{"compound": "orthorhombic LuAgSe2", "space_group": "#19", "method": "LDA", "calculated smallest direct gap [eV]": 1.107}
{"compound": "monoclinic Be3CdO4", "space_group": "#6", "system": "ε_biax = -1.5% in the (001) plane", "method": "HSE06@PBE", "calculated smallest direct gap [eV]": 3.293}
{"compound": "CaMgZnN2", "space_group": "P2/c", "system": "on the lattice of SrMgZnN2", "method": "PBE0", "calculated smallest direct gap [eV]": 2.575, "lab value": "unstrained CaMgZnN2 (alloy, P-3m1): band gap = 2.45 eV (300 K, band-to-band photoluminescence peak)"}
{"compound": "monoclinic Hf3ZrS8", "space_group": "#12", "system": "+1% [001] uniaxial strain", "method": "HSE06@PBE", "calculated smallest direct gap [eV]": 1.783}
{"compound": "tetragonal Sc2O2Se", "space_group": "#139", "system": "at 6 GPa", "method": "GW (G0W0@PBE)", "calculated smallest direct gap [eV]": 3.552}
{"compound": "monoclinic GeSiAs2O", "space_group": "#9", "system": "ε_biax = -2.4% in the (100) plane", "method": "LDA", "calculated smallest direct gap [eV]": 0.813}
{"compound": "wurtzite InN", "method": "rSCAN", "remark": "doubtful: the gap is so narrow that the bands may be crossed or inverted", "calculated smallest direct gap [eV]": 0.089, "lab value": "band gap = 0.7 eV (photoluminescence)"}
{"compound": "C40 WSi2", "system": "ε_biax = -2% in the (11-20) plane", "method": "HSE06", "calculated smallest direct gap [eV]": 1.066}
{"compound": "tetragonal perovskite BaTiO3", "system": "ε_biax = +1.5% in the (001) plane", "method": "GW (G0W0@PBEsol)", "calculated smallest direct gap [eV]": 3.524, "lab value": "unstrained BaTiO3 (tetragonal, P4mm): smallest direct gap = 3.13 eV (single crystal, 298 K, from k^2 extrapolation, optical absorption edge)"}
{"compound": "Ca5ZnO6", "space_group": "P-6m2", "method": "r²SCAN+D4", "calculated smallest direct gap [eV]": 2.975}
{"compound": "jervisite (NaScSi2O6)", "method": "PBEsol", "calculated smallest direct gap [eV]": 5.219}
{"compound": "cubic diamond (C)", "system": "+2% biaxial strain in (001), no Poisson relaxation", "method": "HSE06@PBE", "calculated smallest direct gap [eV]": 6.454, "lab value": "unstrained C (diamond, Fd-3m): smallest direct gap = 7.4 eV (300 K)"}